Calculated properties

1. ordered Sc0.5In0.5N (space group P4/mmm): DFT-r2SCAN wavenumber of the lowest-lying optical phonon at the Brillouin zone centre (negative if imaginary) 169.3 cm-1
2. Pb2SnS2Se (space group I4/mmm), +1.5% biaxial strain in the (001) plane, other dimensions held: SCAN strain energy 5.049 meV/atom, mean biaxial stress (tension positive) 2.010 GPa
3. IrRhPt2 (space group P3m1): DFT-PBEsol crystal density 19.69 g cm⁻³, average distance from each atom to its closest neighbor 2.681 Å, unit cell dimension a 2.725 Å, c 8.985 Å, avg. 1NN shell distance (Pt site) 2.752 Å
4. zinc(II) oxide (space group F-43m), +1.5% (001) biaxial strain: SCAN mean atomic volume 11.9 Å3/atom [measured: unstrained ZnO (P63mc): volume = 11.90 Å³/atom (293 K, diffraction)]